Calculated properties

Calculations on Cd5BeS4Te2 (P3m1, trigonal) with MACE-MPA-0 (machine-learned potential) yield a volume of 27 Å³/atom.
With LDA, we obtain for GaIn5NAs5 (Cm, monoclinic) (pressurized to 4 GPa) a volume of 23 Å³/atom.
Calculations on LuSiO (R-3m, rhombohedral) with MACE-MPA-0 (machine-learned potential) yield a volume of 16 Å³/atom.
With r²SCAN+rVV10, we obtain for PtTe2O8 (C2/m, monoclinic) (remark: doubtful: two programs disagree under rev-vdW-DF2) a volume of 14 Å³/atom.
Calculations on ZnCdSSe (R3m, rhombohedral) with r²SCAN yield a volume of 24 Å³/atom.
With r²SCAN+D3(BJ), we obtain for C6Cl4BrNO (P2_1, monoclinic) a volume of 18 Å³/atom.
Calculations on Al6NiPtTi4 (Imm2, orthorhombic) with EAM (force field) yield a volume of 16 Å³/atom.
With r²SCAN, we obtain for VO (R-3m) (started as C2/m) a volume of 9 Å³/atom. Experiment gives VO (Fm-3m) a volume of 8.74 Å³/atom (diffraction).
Calculations on Ni3Ti2 (Cmcm, orthorhombic) (+1% uniaxial deformation along [100]) with SG4 yield a volume of 13 Å³/atom.
With PET-OMat-S+D3(BJ) (machine-learned potential), we obtain for HgN6 (P2_1/c, monoclinic) a volume of 17 Å³/atom.
Calculations on Li5PSe (P4/mmm, tetragonal) with HSE06 yield a volume of 15 Å³/atom.
Calculations on Ta2BaS6 (C2/m, monoclinic) (biaxial ε_∥ = -1%, (100) plane) with r²SCAN yield a volume of 27 Å³/atom.
With r²SCAN, we obtain for cubic pyrochlore calcium pyrotantalate (+1.6% uniaxial deformation along [111]) a volume of 13 Å³/atom. As measured, unstrained Ca2Ta2O7 (Fd-3m) has a volume of 12.67 Å³/atom (diffraction).
Calculations on Ga2Pb (I4/mmm, tetragonal) with PBEsol yield a volume of 22 Å³/atom.
With PBEsol, we obtain for NiIr8 (I4/mmm, tetragonal) a volume of 14 Å³/atom.
Calculations on Ca4AsS2Cl (I4/mmm, tetragonal) with WC yield a volume of 24 Å³/atom.